SrScPt2Ga2 (#164) by SevenNet-l3i5 (machine-learned potential) => atomic volume 21.2 Å^3/atom
Ag2Cr2SnS6 (#5) by DFT-PBEsol => atomic volume 21.5 Å^3/atom
TeO2 (#46) by DFT-HSE06 => atomic volume 17.1 Å^3/atom [measured: TeO2 (P41212): volume 14.70 Å³/atom (diffraction)]
GaMnIr2 (#123), spins parallel by DFT-r2SCAN => atomic volume 13.9 Å^3/atom
Hf4GaGeSi2 (#187) by DFT (LDA) => atomic volume 18.8 Å^3/atom
La2Cu2PbSn (#187), -1.6% biaxial strain in the (0001) plane by DFT (LDA) => atomic volume 23.6 Å^3/atom
C42F28 (#2) by r2SCAN+D3(BJ) => atomic volume 12.1 Å^3/atom
CuCAsS (#160) by DFT-HSE06 => atomic volume 21.5 Å^3/atom
CuPdCo2O4 (#10) by DFT-r2SCAN => atomic volume 10.0 Å^3/atom
cubic antiperovskite Ca3GeO (#221) by DFT-PBEsol => atomic volume 20.5 Å^3/atom [measured: volume 21.14 Å³/atom (diffraction)]
Na2CN2 (C2/m) by DFT-HSE06 => atomic volume 13.1 Å^3/atom
Ni4CuAgIn6 (#10), +0.8% uniaxial strain along [100] by PET-MAD-S 1.6 (machine-learned potential) => atomic volume 18.1 Å^3/atom
YRuPO (#129), -1% biaxial strain in the (001) plane by DFT-r2SCAN => atomic volume 15.5 Å^3/atom
AlTe (#225) by PET-OMat-S (machine-learned potential) => atomic volume 25.1 Å^3/atom
Al5SiS4 (#87), at 4 GPa by DFT-PBEsol => atomic volume 16.1 Å^3/atom
Co9ZnGa2 (P4/mmm) by GAM => atomic volume 11.8 Å^3/atom